Simulation summary

Task: estimate the r2SCAN meta-GGA result for Co₂HfGe in No. 225.
Answer: formation energy -0.43 eV per atom

Q: What does r2SCAN meta-GGA give for Mn₂AlSi₂ in No. 12 (no spin)?
A: The density is 5.05 g/cm³, the cohesive energy is 3.89 eV/atom and the states at Fermi level is 0.523 per eV per atom.

Task: estimate the r2SCAN meta-GGA result for HfTaSiBO₈ in No. 119.
Answer: shear modulus 133 GPa and Young's modulus 342 GPa

Task: estimate the r2SCAN meta-GGA result for Sr₃Ru₈O₁₈ in No. 12.
Answer: formation energy -1.53 eV per atom

Q: What does HSE06 hybrid DFT give for Zr₂N₂Se in No. 71?
A: The theoretical band gap is 2.46 eV.

Q: What does r2SCAN meta-GGA give for the (3-1-21) surface of α-Si3N4 in P31c (remark: may be polar)?
A: The surface energy is 3.01 J/m².
Measurements on Si3N4 (phase not stated) find a mean surface energy of 1.8 J/m² (powder, clean, not oxidised).

Q: What does r²SCAN+rVV10 give for Mg10Sb2Te7 in I-4m2?
A: The net magnetic moment is 0.00 μB per atom.

Task: estimate the HSE06 hybrid DFT result for CoV(BO₃)₂ in No. 148.
Answer: theoretical least direct gap 2.41 eV

Task: estimate the r2SCAN meta-GGA result for TiMo₂Al in No. 225 (remark: the magnetic order is undecided).
Answer: largest atomic moment 0.26 μB, magnetisation 0.18 T, size of the spin polarisation at Fermi level 12 % and lead of parallel spins over the best other order 1 meV per magnetic atom

Q: What does a hybrid's calculation of manganese's light (HSE06 ΔSCF on r²SCAN+U's structure, scaled to measurement) give for ordered Sr₀.₅Ca₀.₅O in No. 122?
A: The energy of Mn²⁺'s emission is 2.31 eV.

Task: estimate the HSE06 hybrid DFT result for CsSe₄S₅ in No. 2.
Answer: theoretical least direct gap 1.98 eV

Q: What does r2SCAN meta-GGA give for Tl₄TiO₄ in No. 82?
A: The binding energy of a hydrogen-like donor is 30.1 meV, the orbital radius of a hydrogen-like donor is 13.2 Å, the binding energy of a hydrogen-like acceptor is 78.1 meV, the orbital radius of a hydrogen-like acceptor is 5.3 Å and the static permittivity that screens a point charge is 18.2.

Q: What does r2SCAN meta-GGA give for Hf₂N₂Te in No. 131?
A: The formation energy is -1.62 eV per atom.

Task: estimate the r2SCAN meta-GGA result for YbRh₃Ge₂ in No. 74.
Answer: largest atomic moment 0.38 μB, magnetisation 0.00 T, size of the spin polarisation at Fermi level 0.00 % and lead of parallel spins over the best other order -13 meV per magnetic atom

Task: estimate the HSE06 hybrid DFT result for BeB2O4 in R-3.
Answer: theoretical band gap 9.66 eV

Task: estimate the HSE06 hybrid DFT result for SrZrO₃ in No. 148.
Answer: theoretical least direct gap 6.39 eV

Task: estimate the r²SCAN+rVV10 result for Ca₃Mg₂As₃ in No. 193.
Answer: volume 23.2 Å³ per atom

Q: What does r²SCAN+rVV10 give for CaLu₂ZrTe₆ in No. 12?
A: The energy of a vacancy of Te in a face is 3.06 eV.

Task: estimate the r²SCAN+rVV10 result for AuAlF₈ in No. 56.
Answer: volume 12.7 Å³ per atom

Q: What does r2SCAN meta-GGA give for interstitial Li in CaCrO₄ in No. 141 (remark: may include the filling of a band)?
A: The binding energy of one added Li atom is 2.08 eV and the voltage for one added Li atom is 2.08 V.

Q: What does r2SCAN meta-GGA give for ZnGa11N12 in P31m?
A: The density is 6.04 g/cm³, the energy above competing phases is 53 meV/atom, the cohesive energy is 4.28 eV/atom and the states at Fermi level is 0.17 per eV per atom.

Q: What does r2SCAN meta-GGA give for Ac₆AsS₅ in No. 12?
A: The density is 7.57 g/cm³, the energy above competing phases is -2 meV/atom, the cohesive energy is 5.46 eV/atom and the states at Fermi level is 0.43 per eV per atom.

Q: What does r2SCAN meta-GGA give for LuZrF₇ in No. 4?
A: The formation energy is -4.18 eV per atom.

Q: What does r2SCAN meta-GGA give for Ti₂Pt₃B₆ in No. 166 (no spin)?
A: The formation energy is -0.51 eV per atom.